Computed values

L10 CuPd (P4/mmm)
functional: PBEsol
volumetric mass density: 10.85 g/cm^3
mean nearest-neighbor separation: 2.566 Å
average distance from Pd to its 12 nearest neighbors: 2.698 Å
average distance from Cu to its 12 nearest neighbors: 2.698 Å

tetragonal zirconium(II) hydride
functional: PBEsol
volumetric mass density: 5.780 g/cm^3
mean nearest-neighbor separation: 2.065 Å
lattice constant a: 3.517 Å
c lattice constant: 4.331 Å
average distance from the Zr site to its 8 nearest neighbors: 2.065 Å
experiment: density 5.6 g/cm³ (298 K), a = 3.495, c = 4.463 Å (diffraction)

ordered Ga₀.₂₅Sc₀.₇₅N (R-3m)
functional: PBEsol
volumetric mass density: 5.035 g/cm^3
mean nearest-neighbor separation: 2.198 Å
lattice constant a: 3.137 Å
c lattice constant: 30.25 Å
average distance from the Sc site to its 6 nearest neighbors: 2.222 Å

RbSe3Cl (R3m)
functional: r²SCAN
volumetric mass density: 3.499 g/cm^3
mean nearest-neighbor separation: 2.675 Å
lattice constant a: 7.614 Å
c lattice constant: 10.14 Å
mean first-shell distance ⟨R⟩ for the Se site: 2.404 Å

PbFBr (P4/nmm)
functional: PBEsol
volumetric mass density: 7.847 g/cm^3
mean nearest-neighbor separation: 2.748 Å
lattice constant a: 4.145 Å
c lattice constant: 7.540 Å
average distance from the Pb site to its 4 nearest neighbors: 2.539 Å
experiment: a = 4.18, c = 7.59 Å

rock-salt calcium monoselenide (Fm-3m), -2% biaxial strain in the (001) plane
functional: PBEsol
volumetric mass density: 4.050 g/cm^3
mean nearest-neighbor separation: 2.875 Å
shortest bond length from Se to its first coordination sphere: 2.875 Å
longest Se–neighbour distance in the first coordination sphere: 2.953 Å
perpendicular strain ε_⊥ along the (001) normal: 0.650 %
experiment: unstrained CaSe (cubic, Fm-3m): density 3.8 g/cm³ (298 K)

sphalerite (zinc monosulfide), -1.5% uniaxial strain along [001]
functional: PBEsol
volumetric mass density: 4.221 g/cm^3
mean nearest-neighbor separation: 2.318 Å
shortest bond length from S to its first coordination sphere: 2.318 Å
longest S–neighbour distance in the first coordination sphere: 2.318 Å
mean ε_trans: 0.571 %
experiment: unstrained ZnS (cubic, F-43m): density 4.088 g/cm³ (single crystal, 298 K)

BAlN2 (P-4m2)
functional: PBEsol
volumetric mass density: 3.389 g/cm^3
mean nearest-neighbor separation: 1.693 Å
lattice constant a: 2.796 Å
c lattice constant: 4.126 Å
average distance from the B site to its 4 nearest neighbors: 1.643 Å

Hf2TiB6 (R-3m)
functional: PBEsol
volumetric mass density: 9.287 g/cm^3
mean nearest-neighbor separation: 1.997 Å
lattice constant a: 5.358 Å
c lattice constant: 10.13 Å
average distance from Ti to its 12 nearest neighbors: 2.455 Å
average distance from Hf to its 12 nearest neighbors: 2.460 Å

Li₃In₂ (R-3m)
functional: PBEsol
volumetric mass density: 4.512 g/cm^3
mean nearest-neighbor separation: 2.820 Å
lattice constant a: 4.696 Å
c lattice constant: 14.48 Å
average distance from the In site to its 14 nearest neighbors: 3.076 Å
experiment: a = 4.74, c = 14.7 Å (single crystal, single-crystal X-ray diffraction)

zinc-blende cadmium(II) selenide, -0.8% biaxial strain in the (001) plane
functional: PBEsol
volumetric mass density: 5.655 g/cm^3
mean nearest-neighbor separation: 2.633 Å
shortest bond length from Cd to its first coordination sphere: 2.633 Å
longest Cd–neighbour distance in the first coordination sphere: 2.633 Å
perpendicular strain ε_⊥ along the (001) normal: 1.151 %
experiment: unstrained CdSe (zinc blende, F-43m): density 5.66 g/cm³

BeCdZnTe3 (P3m1)
functional: PBEsol
volumetric mass density: 5.641 g/cm^3
mean nearest-neighbor separation: 2.562 Å
lattice constant a: 4.270 Å
c lattice constant: 10.62 Å
average distance from the Cd site to its 4 nearest neighbors: 2.757 Å

RhCu (P3m1)
functional: PBEsol
volumetric mass density: 10.94 g/cm^3
mean nearest-neighbor separation: 2.561 Å
lattice constant a: 2.632 Å
c lattice constant: 8.425 Å
average distance from the Rh site to its 12 nearest neighbors: 2.633 Å

ordered Nb₀.₅Ta₀.₅Mo (Cmmm)
functional: PBEsol
volumetric mass density: 11.85 g/cm^3
mean nearest-neighbor separation: 2.741 Å
lattice constant a: 3.195 Å
lattice parameter b: 4.584 Å
c lattice constant: 8.914 Å
average distance from the Ta site to its 8 nearest neighbors: 2.767 Å

cubic cadmium difluoride, +0.8% biaxial strain in the (001) plane
functional: r²SCAN
volumetric mass density: 6.271 g/cm^3
mean nearest-neighbor separation: 2.347 Å
shortest bond length from F to its first coordination sphere: 2.347 Å
longest F–neighbour distance in the first coordination sphere: 2.347 Å
perpendicular strain ε_⊥ along the (001) normal: -0.627 %
experiment: unstrained CdF2 (Fm-3m): density 6.3 g/cm³ (298 K)

ordered Ga₀.₅Al₀.₅As (R-3m)
functional: PBEsol
volumetric mass density: 5.528 g/cm^3
mean nearest-neighbor separation: 2.633 Å
lattice constant a: 3.734 Å
c lattice constant: 18.40 Å
average distance from the As site to its 6 nearest neighbors: 2.646 Å

B3P2N (Imm2)
functional: PBEsol
volumetric mass density: 3.152 g/cm^3
mean nearest-neighbor separation: 1.715 Å
lattice constant a: 2.992 Å
lattice parameter b: 9.012 Å
c lattice constant: 4.234 Å
average distance from P to its 4 nearest neighbors: 1.942 Å

AgCuSb2 (P-3m1)
functional: PBEsol
volumetric mass density: 8.228 g/cm^3
mean nearest-neighbor separation: 2.697 Å
lattice constant a: 4.253 Å
c lattice constant: 5.347 Å
average distance from the Sb site to its 6 nearest neighbors: 2.799 Å

ZrTi3O8 (C222)
functional: PBEsol
volumetric mass density: 4.162 g/cm^3
mean nearest-neighbor separation: 1.939 Å
lattice constant a: 5.406 Å
lattice parameter b: 9.893 Å
c lattice constant: 5.414 Å
average distance from Ti to its 6 nearest neighbors: 1.961 Å

InAl2N2As (I-4m2)
functional: PBEsol
volumetric mass density: 4.815 g/cm^3
mean nearest-neighbor separation: 2.076 Å
lattice constant a: 3.493 Å
c lattice constant: 15.36 Å
average distance from the N site to its 4 nearest neighbors: 2.076 Å

ordered BeSe₀.₅S₀.₅ (P-4m2)
functional: PBEsol
volumetric mass density: 3.454 g/cm^3
mean nearest-neighbor separation: 2.140 Å
average distance from Se to its 4 nearest neighbors: 2.201 Å
average distance from S to its 4 nearest neighbors: 2.120 Å

rock-salt scandium monoantimonide
functional: PBEsol
volumetric mass density: 5.651 g/cm^3
mean nearest-neighbor separation: 2.904 Å
lattice constant a: 5.808 Å
average distance from the Sc site to its 6 nearest neighbors: 2.904 Å
experiment: a = 5.852 Å (diffraction)

NbSiC (P4/nmm)
functional: r²SCAN
volumetric mass density: 6.206 g/cm^3
mean nearest-neighbor separation: 1.968 Å
lattice constant a: 3.254 Å
c lattice constant: 6.724 Å
mean first-shell distance ⟨R⟩ for the Si site: 1.871 Å

pyrite-type iron ditelluride
functional: PBEsol
volumetric mass density: 8.761 g/cm^3
mean nearest-neighbor separation: 2.548 Å
lattice constant a: 6.178 Å
average distance from the Te site to its 4 nearest neighbors: 2.621 Å
experiment: a = 6.294 Å (pyrite, synthesized under high pressure); FeTe2 (marcasite, Pnnm): density 8.07 g/cm³ (from X-ray cell)

zinc-blende ZnO, +2% biaxial strain in the (001) plane
functional: PBEsol
volumetric mass density: 5.697 g/cm^3
mean nearest-neighbor separation: 1.976 Å
shortest bond length from O to its first coordination sphere: 1.976 Å
longest O–neighbour distance in the first coordination sphere: 1.976 Å
perpendicular strain ε_⊥ along the (001) normal: -3.223 %
experiment: unstrained ZnO (P63mc): density 5.66 g/cm³ (300 K)

calcite-type aluminium orthoborate
functional: PBEsol
volumetric mass density: 3.587 g/cm^3
mean nearest-neighbor separation: 1.492 Å
lattice constant a: 4.477 Å
c lattice constant: 13.72 Å
average distance from the Al site to its 6 nearest neighbors: 1.926 Å
experiment: a = 4.464, c = 13.745 Å (diffraction)

ordered Sc₀.₅In₀.₂₅Ga₀.₂₅N (Cmmm)
functional: r²SCAN
volumetric mass density: 6.053 g/cm^3
mean nearest-neighbor separation: 2.201 Å
lattice constant a: 6.336 Å
lattice parameter b: 9.087 Å
c lattice constant: 3.150 Å
average distance from the Ga site to its 6 nearest neighbors: 2.181 Å

InW₃ (Fm-3m)
functional: r²SCAN
volumetric mass density: 16.36 g/cm^3
mean nearest-neighbor separation: 2.800 Å
lattice constant a: 6.467 Å
average distance from W to its 8 nearest neighbors: 2.800 Å
average distance from In to its 8 nearest neighbors: 2.800 Å

Y₂Si (R-3m)
functional: r²SCAN
volumetric mass density: 3.775 g/cm^3
mean nearest-neighbor separation: 2.844 Å
lattice constant a: 4.123 Å
c lattice constant: 18.46 Å
average distance from the Si site to its 6 nearest neighbors: 2.844 Å

hcp strontium (P6₃/mmc)
functional: PBEsol
volumetric mass density: 2.777 g/cm^3
mean nearest-neighbor separation: 4.195 Å
lattice constant a: 4.195 Å
c lattice constant: 6.876 Å
average distance from the Sr site to its 12 nearest neighbors: 4.200 Å
experiment: density 2.55 g/cm³ (hcp, 521 K, X-ray), a = 4.32, c = 7.06 Å (β (hcp), high-temperature phase)

SrPd₅ (P6/mmm)
functional: PBEsol
volumetric mass density: 9.491 g/cm^3
mean nearest-neighbor separation: 2.741 Å
lattice constant a: 5.365 Å
c lattice constant: 4.349 Å
mean first-shell distance ⟨R⟩ for the Pd site: 2.674 Å
experiment: density 9.266 g/cm³ (Cu5Ca type), a = 5.383, c = 4.392 Å (diffraction)

B2 RuAl (Pm-3m)
functional: PBEsol
volumetric mass density: 8.065 g/cm^3
mean nearest-neighbor separation: 2.578 Å
lattice constant a: 2.976 Å
average distance from the Ru site to its 8 nearest neighbors: 2.578 Å
experiment: density 7.87 g/cm³ (CsCl type (B2), theoretical density), a = 2.992 Å (diffraction)